compound  symmetry  method  remark  result  measured
HoFeO3  Pnma  HSE06 hybrid DFT  4f levels left out  calculated smallest direct gap 3.63 eV; calculated E_gap with SO coupling 3.62 eV  band gap = 2.07 eV (orthorhombic GdFeO3-type perovskite, powder, 300 K, UV-Vis-NIR absorption), optical gap = 2.07 eV (taking the gap as direct, at room temperature, from a Tauc plot of absorbance, on a polycrystal)
orthorhombic Ta₂SrNaO₆F  Imma  HSE06 hybrid DFT  -  calculated smallest direct gap 5.61 eV  -
triclinic MoFeO₄  P1̄  HSE06 hybrid DFT  -  calculated smallest direct gap 2.00 eV  -
Mn2Sc2O7  Fd-3m  HSE06 hybrid DFT  -  calculated smallest direct gap 2.95 eV  -
orthorhombic Ge₂SiS₆  Ibam  r²SCANh  -  calculated smallest direct gap 2.92 eV; calculated E_gap with SO coupling 2.68 eV; D_calc 2.82 g/cm³; energy relative to competing phases 56 meV atom⁻¹  -
orthorhombic VY₃O₆  Ibca  HSE06 hybrid DFT  -  calculated smallest direct gap 2.92 eV  -
BiTeCl  P63mc  HSE06+D3  -  calculated smallest direct gap 1.71 eV; calculated E_gap with SO coupling 0.66 eV; D_calc 6.61 g/cm³; energy relative to competing phases 1 meV atom⁻¹  band gap = 0.77 eV (an absorption edge that doping may raise slightly, at 5 K, by infrared transmission, on thin flakes)
chalcopyrite MgGeAs₂  -  HSE06 hybrid DFT  -  calculated smallest direct gap 1.51 eV; D_calc 4.15 g/cm³; energy relative to competing phases 8 meV atom⁻¹  -
monoclinic NbYSr₂O₆  P2₁/c  HSE06 hybrid DFT  -  calculated smallest direct gap 4.92 eV; calculated E_gap with SO coupling 4.89 eV  band gap = 3.9 eV (powder, diffuse reflectance)
cubic RuTaSb  F4̄3m  HSE06 hybrid DFT  -  calculated smallest direct gap 2.59 eV; calculated E_gap with SO coupling 1.28 eV  -
trigonal BaSb₂O₆  P3̄1m  HSE06 hybrid DFT  -  calculated smallest direct gap 5.01 eV; calculated E_gap with SO coupling 4.93 eV; D_calc 5.58 g/cm³; energy relative to competing phases -181 meV atom⁻¹  -
rhombohedral Sc₂O₃  R3̄c  HSE06 hybrid DFT  -  calculated smallest direct gap 6.19 eV; D_calc 3.94 g/cm³; energy relative to competing phases 40 meV atom⁻¹  Sc2O3 (Ia-3): band gap = 6.3 eV; Sc2O3 (cubic, Ia-3): density = 3.86 g/cm³ (293 K)